DFT results

Ba2PbSnO6 in Fm-3m by r²SCAN => formation energy -2.22 eV atom⁻¹
PtPd2IrSi4 in Pm by r²SCAN => formation energy -0.64 eV atom⁻¹
TiNb2N3 in C2/c by PET-MAD-S 1.6 (machine-learned potential) => formation energy -1.44 eV atom⁻¹
ScVH2 in Pmmm by GGA-PBEsol => formation energy -0.34 eV atom⁻¹
LaPb2TaO6 in Pmm2 by GGA-PBE (remark: doubtful: it includes the strain energy of another functional's geometry) => formation energy -2.21 eV atom⁻¹
MgZn2S3 in Cc by LDA => formation energy -1.09 eV atom⁻¹
MnCoPtNi in Pmmm by GGA-PBE => formation energy -0.15 eV atom⁻¹
W2Mo2SeTe7 in P3m1 by GGA-PBEsol (remark: doubtful: it includes the strain energy of another functional's geometry) => formation energy -0.25 eV atom⁻¹
GeSb2Se2Te2 in Imm2 by PET-OMAD-S (machine-learned potential) => formation energy -0.08 eV atom⁻¹
Ti3Hf2C2N3 in Imm2 by WC (remark: doubtful: it includes the strain energy of another functional's geometry) => formation energy -1.49 eV atom⁻¹
Hf2PtZn in P4mm by GGA-PBE => formation energy -0.58 eV atom⁻¹
HfSiC2 in P3m1 by PET-OMAD-S (machine-learned potential) => formation energy -0.08 eV atom⁻¹
FeAu2Ni4 in R-3m by MACE-MPA-0 (machine-learned potential) => formation energy 0.21 eV atom⁻¹
LaAl2NbO7 in Cmcm by GGA-PBE => formation energy -2.92 eV atom⁻¹
Sc4HgPb in P-6m2 by GGA-PBEsol => formation energy -0.42 eV atom⁻¹
bismuth oxyselenide in I4/mmm by LDA => formation energy -0.98 eV atom⁻¹ [measured: formation enthalpy -437.7 kJ/mol (298 K, temperature dependence of measured decomposition pressure)]
γ-CuTi-type ZrAg by rev-vdW-DF2 (remark: doubtful: it includes the strain energy of another functional's geometry) => formation energy -0.13 eV atom⁻¹
Bi3SbSeTe5 in Cm by GGA-PBE => formation energy -0.23 eV atom⁻¹
Hf2TiVO8 in Cm by PW91 => formation energy -3.15 eV atom⁻¹
WMo3S6Se2 in Pm by PBE+D3(BJ) => formation energy -0.91 eV atom⁻¹
YTaO4 in P-4m2 by r²SCAN => formation energy -3.37 eV atom⁻¹ [measured: YTaO4 (M' monoclinic, P2/c): formation enthalpy -2067 kJ/mol (powder, 298 K, oxide melt solution calorimetry with literature oxide enthalpies)]
FePtNi2 in Pmma by PET-OMat-S (machine-learned potential) => formation energy -0.15 eV atom⁻¹
Co5Ru3 in P-6m2 by PW91 (remark: doubtful: it includes the strain energy of another functional's geometry) => formation energy 0.13 eV atom⁻¹
zirconium titanate in I-4m2 by r2SCAN+rVV10 => formation energy -3.56 eV atom⁻¹ [measured: ZrTiO4 (alloy, Pbcn): formation enthalpy -2024 kJ/mol (298.15 K, oxide-melt solution calorimetry)]
Na3Li2Cl5 in C2/m by AM05 => formation energy -1.89 eV atom⁻¹
RbClF2 in R-3m by PBEsol+D3 => formation energy -1.83 eV atom⁻¹
Ti2MoPtSi4 in Pm by r²SCAN => formation energy -0.48 eV atom⁻¹
L12 NbCo3 in Pm-3m by GGA-PBE => formation energy -0.18 eV atom⁻¹ [measured: NbCo3 (phase not stated): formation enthalpy -14.1 kcal/mol, or -0.153 eV/atom (298 K)]
Cu2HgSiTe4 in Ama2 by r²SCAN => formation energy -0.12 eV atom⁻¹
PbMgSeTe in P3m1 by GGA-PBEsol (remark: doubtful: it includes the strain energy of another functional's geometry) => formation energy -0.56 eV atom⁻¹
Cu2TaN2Br in P-6m2 by GGA-PBEsol (remark: doubtful: it includes the strain energy of another functional's geometry) => formation energy -0.17 eV atom⁻¹
MnFe2Co9 in P4/mmm by GGA-PBE => formation energy 0.04 eV atom⁻¹